With HSE06, we obtain for Cu2SnTe3 (Imm2, no. 44) (biaxially strained by -0.8% in the (001) plane) (remark: doubtful) a calculated energy band gap of 0.29 eV.
With rMGGAC, we obtain for C2Na2Pd (P-3m1, no. 164) (-1.2% [0001] uniaxial strain) a calculated energy band gap of 0.89 eV. When unstrained C2Na2Pd (P-3m1) is measured, the smallest direct gap is 2.09 eV (powder, diffuse reflectance).
Calculations on ordered Mg0.5Zn0.5BeSe1.5S0.5 (Cm, no. 8) with PBEsol yield a calculated energy band gap of 2.40 eV.
With WC, we obtain for ordered CsNa0.5Li0.5Te0.25Se0.75 (Fmm2, no. 42) (under 6 GPa) a calculated energy band gap of 2.21 eV.
Calculations on AlCr3 (Fm-3m, no. 225) (in the unit cell of Co3Al) with HSE06 (remark: doubtful) yield a calculated energy band gap of 0.39 eV.
Calculations on AsCdPSn (I212121, no. 24) (biaxially strained by +2% in the (100) plane) with r2SCAN yield a calculated energy band gap of 0.21 eV.
With HSE12s, we obtain for arsenic(III) selenide (As2Se3) (P-3m1, no. 164) a calculated energy band gap of 0.90 eV. Experimentally, As2Se3 (phase not stated) has an optical gap of 1.78 eV (single crystal, 298 K, photon energy where absorption coefficient is 100 cm-1).
Calculations on Ag2YZn2 (I4/mmm, no. 139) (biaxially strained by -1.2% in the (110) plane) with LDA yield a calculated energy band gap of 0.00 eV.
With rev-vdW-DF2, we obtain for cubic barium lead oxide (Pm-3m, no. 221) a calculated energy band gap of 0.00 eV.
With HSE06, we obtain for ordered Ga0.2Al0.8P (I-4m2, no. 119) a calculated energy band gap of 2.26 eV.
With r2SCAN, we obtain for AgMgCuS2 (Pccm) (at 1.5 GPa) a calculated energy band gap of 1.97 eV.
Calculations on Rb2GeAs2 (Ibam) with DD-r²SCANH yield a calculated energy band gap of 2.04 eV.